Calculated properties

According to Eliashberg theory (on r2SCAN's linear response, with PBEsol's spin-orbit correction), Mg6Pt in Cmcm, orthorhombic has a r2SCAN electronic specific heat coefficient γ, including any spin-orbit correction of 7.32 mJ/(mol K²), an anisotropic Eliashberg T_c (r2SCAN, with any spin-orbit correction) of 0.0 K, a total EPC strength of 0.26, a superconducting transition temperature from isotropic Eliashberg theory of 0.0 K, a λ⟨ω²⟩ (r2SCAN, with any SOC correction) of 120 meV² and a logarithmic average phonon frequency ω_log in r2SCAN, including any spin-orbit correction of 16.0 meV. At the Boltzmann equation in r2SCAN+U level, Ca2CoO6Ta in P2_1/m, monoclinic shows a relative contribution of phonon coherences to the lattice thermal conductivity at 300 K (BTE, r2SCAN+U) of 16.32 % and an average frequency-normalised phonon broadening at 300 K at the r2SCAN+U level of 3.3 %. At the r2SCAN+rVV10 level, Mg2Ge3O8 in C2/m shows a formation energy of -2.3 eV/atom. According to r2SCAN, HgSe3Zn2 in Cc, monoclinic has a bulk modulus B_0 of 60 GPa. According to r2SCAN, SrCaGa4O8 in Imm2 (remark: without LO-TO splitting) has a highest Γ-point phonon frequency of 785 1/cm. At the r2SCAN with the coupling to phonons level, LaNi2Si2 in P4/nmm, tetragonal (spin-orbit: if heavy) shows a r2SCAN electronic specific heat coefficient γ, including any spin-orbit correction of 11.53 mJ/(mol K²). At the r2SCAN level, Cu3Au-type InMg3 shows an rms Fermi velocity of 11.68 10⁵ m/s, a plasma frequency ω_p along a of 7.79 eV, an intraband plasma frequency for b-axis polarisation of 7.79 eV and an unscreened plasma frequency along c of 7.79 eV. At the r2SCAN+rVV10 level, ordered In0.2Al0.8Sb(010) surface in Imm2, orthorhombic shows a surface formation energy of 0.7 J m-2. According to r2SCAN, Fe13Ga3 in Amm2, orthorhombic has a formation energy of -0.1 eV/atom. According to r2SCAN, SrZn5 in Pnma, orthorhombic has a formation energy of -0.3 eV/atom. At the HSE06 level, hexagonal Al4C4Si shows a calculated bandgap energy of 1.9 eV. Experimentally, it has a band gap of 2.5 eV (hexagonal wurtzite-type Al4C4Si, phase modulated spectroscopic ellipsometry). According to evGW0 from r2SCAN, Al2CS in I-42d has a minimum vertical QP gap in eigenvalue-only self-consistent GW with fixed W (evGW0) of 3.08 eV. According to HSE06, cubic hafnium pyrovanadate in Pa-3, cubic has a net spin moment of 0.0 Bohr magnetons per atom. At the phonons alone in PBEsol, at 300 K level, Ti2Nb3B6 in Cmmm shows an electron mean free path at 300 K of 19.8 nm. According to Boltzmann transport at a constant relaxation time (r2SCAN's bands fitted to HSE06's, with spin-orbit coupling), Zn2Si2SbAs3 in C2 (temperature: 600, bands: hse06, doping: 20) has a Seebeck coefficient at 600 K and an electron concentration of 10²⁰ cm⁻³ in the constant relaxation time approximation of -175 μV K⁻¹, an electron conductivity effective mass m*_c (n = 10²⁰ cm⁻³, T = 600 K) of 0.33 m₀, an n-type Fermi surface complexity factor N_v*K* at 10²⁰ cm⁻³ and 600 K of 3.9, a (S²σ)_max for electron doping (CRTA, τ = 10 fs, T = 600 K) of 43.8 μW/(cm K²), a maximum n-type power factor along the best axis at 600 K (τ = 10 fs) of 45.0 μW/(cm K²) and an n-type PF_best/PF_worst at 600 K and the optimal doping for the best axis of 1.0. According to AMSET without the carriers' screening of phonons (r2SCAN's bands fitted to HSE06's, with spin-orbit coupling), actinium nitride in P6_3mc, hexagonal has a Fröhlich scattering fraction for holes in the impurity-free crystal at 600 K of 83 %, a p-type power factor anisotropy at 600 K (AMSET, best-axis peak over worst-axis value at the same doping) of 1.3, an AMSET best-axis power factor S²σ at optimal hole doping at 600 K of 8.8 μW/(cm K²), an AMSET electrical conductivity at 600 K for a hole concentration of 10¹⁹ cm⁻³ of 10 S/cm and a μ_h (p = 10¹⁹ cm⁻³, 600 K, AMSET) of 6 cm² V⁻¹ s⁻¹.